## cubic RuFe$_{2}$Ga [F$\bar{4}$3m, cubic], neutral Ru-site vacancy (VRu), 32-atom supercell, referenced to the pure elements
PBEsol results
formation energy: 0.84 eV

## Sc3Se2S2 [P-1]
PBEsol results
volume per atom: 20.4 Å3/atom

## InGa4AlSb6 [Pm], neutral Al-on-Sb antisite (site 5 of 6), 24-atom cell, from the pure elements
r2SCAN results
formation energy: 1.62 eV

## orthorhombic TaRhSi [Pnma, orthorhombic], (001) facet, d$_{slab}$ = 10.9 Å
r2SCAN results
surface energy σ: 3.04 J m⁻²

## monoclinic Hf$_{2}$Ni$_{2}$Zn$_{3}$ [C2/m, monoclinic], (001) facet, d$_{slab}$ = 11.6 Å
r2SCAN results
average distance from each atom to its closest neighbor: 2.501 Å
z$_{max}$ − z$_{min}$ of the slab's atomic positions: 10.70 Å
min. internuclear distance: 2.429 Å

## orthorhombic TaIr [Pmma, orthorhombic], W-for-Ir substitution (WIr) (site 1 of 2), doped with 16.7% tungsten
optB88-vdW results
N(E) within ~0.4 eV of E$_{F}$: 0.739 states/eV per atom

## orthorhombic Ca$_{2}$PtAu [Amm2, orthorhombic], Na-for-Ca substitution (NaCa) (next to 4 Au and 3 Pt), 1/12 substitution
HSE06 results
N(E) within ~0.4 eV of E$_{F}$: 0.299 states/eV per atom

## orthorhombic LaRhSn$_{2}$ [Cmcm, orthorhombic], (001) facet, d$_{slab}$ = 9.2 Å
PBEsol results
work function φ: 4.11 eV

## monoclinic Sr$_{2}$YSbO$_{6}$ [P2$_{1}$/c, monoclinic], (010) facet, d$_{slab}$ = 8.8 Å
r2SCAN+SOC results
remark: doubtful: it includes the strain energy of another functional's geometry
surface energy σ: 1.36 J m⁻²

## orthorhombic YMnSi [Pnma, orthorhombic]
r2SCAN results
N(E) within ~0.4 eV of E$_{F}$: 0.631 states/eV per atom
highest spin moment of any atom: 3.776 μB

## BaPt2Zn2 [I4/mmm], (100) surface, 10.8 Å film
r2SCAN+SOC results
theoretical E$_{gap}$: 0.00 eV

## ZnSeF [C2]
LDA results
remark: doubtful: it includes the strain energy of another functional's geometry
formation energy per atom: -1.30 eV per atom

## orthorhombic TaO$_{2}$F [Imma, orthorhombic], Nb-for-Ta substitution (NbTa), 1/8 substitution
GAM results
theoretical largest gap near E$_{F}$: 2.421 eV
theoretical energy gap between occupied and unoccupied states: 2.421 eV
experiment: undoped TaO2F (perovskite-type with empty A site, Pm-3m): band gap 4.1 eV (powder, diffuse reflectance)

## tetragonal Ca$_{2}$Cu$_{6}$P$_{5}$ [I4/mmm, tetragonal], neutral P-site vacancy (VP) (site 3 of 3), 26-site supercell
r2SCAN results
mean outward displacement of first-shell atoms from the defect site: -0.004 Å
max. displacement of host atoms: 0.130 Å

## rhombohedral TaCr$_{3}$S$_{8}$ [R$\bar{3}$m, rhombohedral]
r2SCAN results
N(E) within ~0.4 eV of E$_{F}$: 0.466 states/eV per atom
spin polarization around the Fermi energy: 72.69 %
highest spin moment of any atom: 2.664 μB

## hexagonal TiNi$_{2}$Al [P6$_{3}$/mmc, hexagonal], Zn-for-Al substitution (ZnAl), 1/8 substitution
r2SCAN results
N(E) within ~0.4 eV of E$_{F}$: 0.647 states/eV per atom

## hexagonal Y$_{2}$CuAl$_{3}$ [P6$_{3}$/mmc, hexagonal]
r2SCAN+D3(BJ)-ATM results
N(E) within ~0.4 eV of E$_{F}$: 0.574 states/eV per atom

## monoclinic MnSn$_{2}$O$_{2}$Cl$_{2}$ [C2/m, monoclinic]
r2SCAN results
remark: not the ground state
highest spin moment of any atom: 4.288 μB

## Ni7As2Te [I4/mmm]
r2SCAN results
a: 3.831 Å
lattice constant c: 17.78 Å
mass per unit volume: 8.758 g cm⁻³
average distance from each atom to its closest neighbor: 2.385 Å
min. internuclear distance: 2.323 Å

## W11Mo5 [Pm], neutral Mo vacancy (site 3 of 4), 32-atom cell
r2SCAN results
mean outward displacement of first-shell atoms from the defect site: -0.018 Å
max. displacement of host atoms: 0.030 Å

## enargite-type Cu$_{3}$SbS$_{4}$, N-for-S substitution (NS) (site 2 of 3), 1/16 substitution
r2SCAN+SOC results
N(E) within ~0.4 eV of E$_{F}$: 0.308 states/eV per atom

## orthorhombic Ag$_{2}$NiGaF$_{8}$ [Cmmm, orthorhombic], (010) facet, d$_{slab}$ = 11.1 Å
HSE06 results
remark: doubtful
theoretical E$_{gap}$: 0.26 eV

## Hf2TaNbGe2 [Immm], (001) surface, 7.3 Å film
N12 results
N(E) within ~0.2 eV of E$_{F}$: 0.623 states/eV per atom

## tetragonal LaIr$_{2}$Ge [I4$_{1}$/amd, tetragonal]
MACE-MPA-0 (machine-learned potential) results
c$_{44}$: 35.74 GPa
VRH Poisson's ratio: 0.361